DFT results

According to r2SCAN, dolomite-type SrMgC2O6 has a phonon thermal conductivity κph in the direction where it is highest, from the Boltzmann equation with r2SCAN at 300 K of 2.58 W/(m·K).
According to r2SCAN, TiRhSbO6 [P312, no. 149] has an atomic volume of 11 Å³/atom.
According to Boltzmann equation in r2SCAN+rVV10, with Cd's mass set to 65.4, SnCdP2 chalcopyrite (temperature: 300, mass of: Cd, mass: 65.4) has a wave-like tunneling fraction of the lattice thermal conductivity at 300 K from the Boltzmann transport equation in r2SCAN with the mass of one element altered of 0.72 %, a r2SCAN BTE 4ph share of heat-carrying phonon scattering at T = 300 K with mass substitution on one element of 21.9 %, a phonon MFP at 50% κL accumulation at 300 K from the r2SCAN BTE with the atomic mass of one element modified of 337.9 nm, a r2SCAN phonon thermal conductivity in the a direction at 300 K from Boltzmann transport theory with one element's mass artificially altered of 22.97 W/(m·K), a κL along b at 300 K (r2SCAN, phonon BTE, modified mass for one element) of 22.97 W/(m·K) and a lattice thermal conductivity along the c axis at 300 K (BTE, r2SCAN, one element's mass modified) of 24.45 W/(m·K).
At the r2SCAN level, LuCd4O10B3 [Cm, no. 8] shows a formation energy of -2.2 eV/atom.
According to AMSET without the carriers' screening of phonons (r2SCAN's bands fitted to HSE06's, with spin-orbit coupling), AlZn2CuTe4 [I-42m, no. 121] has a hole mobility at 900 K (AMSET) of 30 cm² V⁻¹ s⁻¹, a maximum p-type power factor at 900 K from AMSET of 23.0 μW/(cm K²), an AMSET-predicted Seebeck coefficient α at nh = 10¹⁹ cm⁻³ and T = 900 K of 424 μV/K, a p-type zT_max at 900 K for an assumed κ_lat of 1.09, a second-best-axis μp at 900 K computed with AMSET of 29 cm² V⁻¹ s⁻¹ and a polar optical phonon scattering rate of holes in the pure crystal at 900 K of 98.1 per ps.
According to r2SCAN, Pd5Co [C2/m, no. 12] has a total magnetic moment per atom of 0.6 μ_B/atom.
At the r2SCAN+rVV10 level, the AsS2(11-1) surface [P21, no. 4] shows a surface energy σ of 0.2 J/m^2.
At the r2SCAN+rVV10 level, Ir2Mn [I4/mmm, no. 139] shows a ρ of 17.79 g/cm³, an energy above the lowest-energy combination of other phases of 49 meV/atom, a cohesive energy (E_coh) of 6.45 eV/atom and a DOS at EF of 0.66 per eV per atom.
According to r2SCAN+rVV10, SrAl2Se4 [Cccm] has an atomic volume of 27 Å³/atom.
According to r2SCANh, MgCu2SiS4 [I-42m, no. 121] has a theoretical band-gap energy of 2.9 eV. In experiments on MgCu2SiS4 (Pmn21), the band gap is 3.2 eV (powder, UV/Vis/NIR diffuse reflectance).
According to r2SCAN+rVV10, the In4As3S(213) surface [I-42m, no. 121] has a surface energy σ of 0.5 J/m^2.
According to r2SCAN, Rh2V [Pnma, no. 62] has a line resistivity at 8 nm linewidth and 300 K (square cross-section, r2SCAN with any spin-orbit coupling correction) of 71.4 uOhm cm, a Drude momentum relaxation time of electrons at 300 K in r2SCAN, with any spin-orbit coupling correction included of 7.3 fs, a ρph(77 K) from Ziman's formula (r2SCAN, with any SOC correction) of 12.17 uOhm cm, a bare plasma frequency from the r2SCAN functional, after any correction for spin-orbit effects of 2.97 eV, a phonon-limited (1/ρ)(dρ/dT) at T = 300 K of 0.361 % per K and a r2SCAN electrical resistivity anisotropy ratio (max/min, including any SOC correction) of 1.53.
At the Boltzmann equation in r2SCAN, with Nb's mass set to 180.9 level, ferroelectric NbLiO3 [R3c, no. 161] (temperature: 300, mass of: Nb, mass: 180.9) shows an average lattice thermal conductivity at 300 K (BTE, r2SCAN) with the atomic mass of one element changed of 4.75 W/(m·K), a maximum directional κL at 300 K from the r2SCAN phonon Boltzmann transport equation with one element's mass modified of 5.73 W/(m·K), a minimum over directions of the lattice thermal conductivity κl at 300 K from r2SCAN Boltzmann transport with mass substitution on one element of 4.27 W/(m·K), a κ_lat anisotropy ratio (max/min) at 300 K from the r2SCAN phonon BTE with mass substitution on a single element of 1.34, a κ_lat (avg., isotopically pure, 300 K, r2SCAN-BTE, mass of one element modified) of 4.76 W/(m·K) and an average frequency-normalised phonon broadening at 300 K from Boltzmann transport in r2SCAN with a modified mass for one element of 3.12 %.
At the r2SCAN level, Ta2Ni4O9 [P-3c1, no. 165] shows a formation energy of -2.1 eV/atom.
According to PBEsol, CrB-type NbB [Cmcm] has a bulk modulus B0 of 279 GPa.
According to Boltzmann equation in the hybrid HSE06, zircon-type VLuO4 [I41/amd, no. 141] (temperature: 300) has an average κL at 300 K (HSE06, BTE) of 6.44 W/(m·K), a lattice contribution to the thermal conductivity at 300 K, minimized over direction (Boltzmann equation, HSE06 hybrid functional) of 5.97 W/(m·K), a ratio of κL along the most conductive direction to that along the least conductive at 300 K (Boltzmann transport, HSE06) of 1.24, an avg. phonon linewidth/frequency (300 K, BTE, HSE06) of 2.27 % and a ratio of coherences' conductivity κC to total lattice thermal conductivity at 300 K (Boltzmann equation, HSE06) of 4.80 %. Measurements on it find a thermal conductivity of 9.77 W/(m K) (zircon type, along c).
According to HSE06, InAg2BS4 [I-4, no. 82] has a theoretical band-gap energy of 2.2 eV.
According to Boltzmann equation in r2SCAN+U, orthorhombic TiGd2O5 (remark: without scattering by spins) has a κ_lat anisotropy ratio (max/min) at 300 K from BTE calculations using r2SCAN with a Hubbard U correction of 1.80, a smallest principal value of the lattice thermal conductivity tensor at 300 K from the Boltzmann transport equation with r²SCAN+U of 5.27 W/(m·K) and a r2SCAN+U direction-averaged lattice thermal conductivity κL at 300 K of 6.80 W/(m·K).
At the Boltzmann equation in the hybrid HSE06 level, HgZnSeS [R3m] shows a ratio of coherences' conductivity κC to total lattice thermal conductivity at 300 K (Boltzmann equation, HSE06) of 2.00 %, a ratio of κL along the most conductive direction to that along the least conductive at 300 K (Boltzmann transport, HSE06) of 1.29, a lattice contribution to the thermal conductivity at 300 K, minimized over direction (Boltzmann equation, HSE06 hybrid functional) of 2.95 W/(m·K), an avg. phonon linewidth/frequency (300 K, BTE, HSE06) of 3.30 % and an orientation-averaged phonon thermal conductivity at 300 K calculated with the HSE06 hybrid functional of 3.5 W/(m·K).
According to r2SCAN, from the Fermi surface, WSi [P4/nmm, no. 129] has a mean intraband plasma frequency of 3.43 eV.
According to r2SCAN, the Ru3Cr(10-12) surface [P63/mmc, no. 194] has a surface energy σ of 2.8 J/m^2.
According to a fit to the RPA's screening (on r2SCAN's bands), Zn2MgSe3 [Cc, no. 9] has a range-separation parameter of 1.18 Å⁻¹.
At the r2SCAN level, PtPa2 [Fmmm, no. 69] shows a ρ of 16.01 g/cm³, an energy above the lowest-energy combination of other phases of 18 meV/atom, a cohesive energy (E_coh) of 6.78 eV/atom and a DOS at EF of 1.40 per eV per atom.
According to r2SCAN+U, LTT CoLa2O4 has a largest local moment of 2.47 μ_B, a saturation magnetization of 0.00 T and an E(lowest non-FM order) − E(FM) of -84 meV per magnetic atom. Experiment gives CoLa2O4 (phase not stated) an ordered moment of 2.9 μB (single crystal, for Co, same in both magnetic phases, not corrected for zero-point reduction, neutron diffraction).